[DFT (r2SCAN)] tetragonal Y2IrAg (space group P4/mmm, tetragonal): cell volume per atom = 21.9 A^3/atom
[r2SCAN+U+rVV10] C2H12Fe2N2O10P2 (space group P21/c): cell volume per atom = 8.4 A^3/atom [experiment: volume = 8.52 Å³/atom (293 K, diffraction)]
[DFT (r2SCAN)] monoclinic La2HgO4 (space group C2/m, monoclinic): cell volume per atom = 17.7 A^3/atom
[DFT (r2SCAN)] LaOs2Al2B (space group P4/mmm): cell volume per atom = 16.9 A^3/atom
[DFT (r2SCAN)] cubic MnRuPdGa (space group F-43m, cubic): cell volume per atom = 13.9 A^3/atom
[DFT (r2SCAN)] tetragonal Sr2PdAg3Ga4 (space group P-4m2, tetragonal): cell volume per atom = 21.4 A^3/atom
[r2SCAN+U] monoclinic K4ScNp3O12 (space group C2/m, monoclinic): cell volume per atom = 14.9 A^3/atom
[DFT (r2SCAN)] La2CuInS5 (space group Pnma): cell volume per atom = 21.6 A^3/atom
[r2SCAN+rVV10] triclinic C10H14CoN4O8 (space group P-1, triclinic): cell volume per atom = 8.9 A^3/atom [experiment: volume = 9.49 Å³/atom (100 K, diffraction)]
[DFT (r2SCAN)] hexagonal Ca3Mg2Pt3 (space group P63/mcm, hexagonal): cell volume per atom = 21.7 A^3/atom
[DFT (r2SCAN)] tetragonal Ra3SrCa2Mo2O12 (space group P-4m2, tetragonal): cell volume per atom = 15.0 A^3/atom
[DFT (r2SCAN)] orthorhombic Pd2Pt5Bi (space group Pbam, orthorhombic): cell volume per atom = 16.3 A^3/atom